When a gallium substitutional on cadmium in ordered CdAs<sub>0.5</sub>P<sub>1.5</sub> (C2) (1-in-8 replacement) is calculated with GGA-PBEsol, the lattice constant a is 9.001 Å, the lattice constant b is 7.515 Å, the lattice constant c is 4.515 Å, the mean distance from the doped site to its 4 nearest neighbours is 2.542 Å and the change in volume per atom is -0.870 %. When Sn<sub>2</sub>CuPt (P-6m2) is calculated with GGA-PBEsol, the lattice constant a is 4.084 Å and the lattice constant c is 10.57 Å. When ordered Ge<sub>1.5</sub>Si<sub>1.5</sub>N<sub>4</sub> (Cc) is calculated with GGA-PBEsol, the lattice constant a is 8.011 Å, the lattice constant b is 13.78 Å, the lattice constant c is 5.796 Å and the β of the conventional cell is 90.84 °. We ran rev-vdW-DF2 on a copper substitutional on magnesium (site 1 of 2) in SnCdMg<sub>2</sub>O<sub>4</sub> (Pm) (1-in-8 replacement) and found that its lattice constant a is 3.518 Å, its lattice constant b is 3.979 Å, its lattice constant c is 7.493 Å, its mean distance from the doped site to its 5 nearest neighbours is 2.254 Å and its change in volume per atom is 0.596 %. When a silicon substitutional on carbon (4-fold site) in rhombohedral aluminum carbide (R-3m) ((0001)-oriented, in-plane biaxial strain of -1.5%, 1 of 12 sites doped) is calculated with GGA-PBEsol, the lattice constant a is 3.289 Å, the lattice constant c is 25.97 Å, the mean distance from the doped site to its 4 nearest neighbours is 2.208 Å and the change in volume per atom is 3.494 %. We ran GGA-PBE on Mg substituting for Si in Si4Ge3C (P-43m) (1 in 16) and found that its lattice constant a is 5.316 Å, its mean distance from the doped site to its nearest neighbour is 2.152 Å and its change in volume per atom is 0.943 %. When a lithium substitutional on magnesium (site 1 of 2) in clinopyroxene magnesium metagermanate (C2/c) (25% Li doping) is calculated with GGA-PBE, the lattice constant a is 9.627 Å, the lattice constant b is 9.205 Å, the lattice constant c is 5.188 Å, the mean distance from the doped site to its 6 nearest neighbours is 2.142 Å and the change in volume per atom is -0.050 %. We ran GGA-PBEsol on Ba2LaPO6 (Fm-3m) and found that its lattice constant a is 8.191 Å, its density is 6.533 g/cm³, its mean distance to the nearest neighbour is 2.040 Å and its mean distance from Ba to its 12 nearest neighbours is 2.912 Å. When C substituting for N in TiN (I4/mmm) (under -0.75% of biaxial strain in the (001) plane, 1 in 16) is calculated with GGA-PBEsol, the lattice constant a is 2.951 Å, the lattice constant c is 4.227 Å, the mean distance from the doped site to its 6 nearest neighbours is 2.081 Å and the change in volume per atom is 0.215 %. In the lab, CrTe2 (P-3m1) shows a = 3.79, c = 6.1 Å (1T, quoted from earlier experiment). When 1T-chromium ditelluride is calculated with rev-vdW-DF2, the lattice constant a is 3.791 Å, the lattice constant c is 6.068 Å, the density is 6.753 g/cm³, the mean distance to the nearest neighbour is 2.684 Å and the mean spacing of the layers is 6.068 Å. When Al<sub>3</sub>PAsSb (P3m1) is calculated with r²SCAN, the lattice constant a is 4.081 Å and the lattice constant c is 10.04 Å. We ran GGA-PBE on a nitrogen substitutional on oxygen in spinel zinc gallate (6.25% N doping) and found that its lattice constant a is 8.475 Å, its mean distance from the doped site to its 4 nearest neighbours is 2.007 Å and its change in volume per atom is 0.391 %. When a tantalum substitutional on hafnium in ordered Hf<sub>0.5</sub>Zr<sub>0.5</sub> (P-6m2) (5.56% Ta doping) is calculated with GGA-PBE, the lattice constant a is 3.209 Å, the lattice constant c is 5.111 Å, the mean distance from the doped site to its 12 nearest neighbours is 3.152 Å and the change in volume per atom is -0.516 %. When a bismuth substitutional on silicon (site 1 of 2) in ordered Ta<sub>0.5</sub>Nb<sub>0.5</sub>SiC<sub>2</sub> (P3m1) (1-in-8 replacement) is calculated with GGA-PBEsol, the lattice constant a is 3.221 Å, the lattice constant c is 11.24 Å, the mean distance from the doped site to its 4 nearest neighbours is 2.303 Å and the change in volume per atom is 3.924 %. When AlCo<sub>2</sub>Ta (P4/mmm) is calculated with GGA-PBE, the lattice constant a is 4.212 Å, the lattice constant c is 2.990 Å, the density is 10.20 g/cm³, the mean distance to the nearest neighbour is 2.583 Å and the mean distance from Al to its 12 nearest neighbours is 2.715 Å. When ordered W<sub>0.5</sub>Mo<sub>0.5</sub>Se<sub>2</sub> (C2/m) is calculated with PBE+D3(BJ), the lattice constant a is 26.13 Å, the lattice constant b is 3.280 Å, the lattice constant c is 5.683 Å, the density is 8.323 g/cm³, the mean distance to the nearest neighbour is 2.531 Å and the β of the conventional cell is 102.6 °.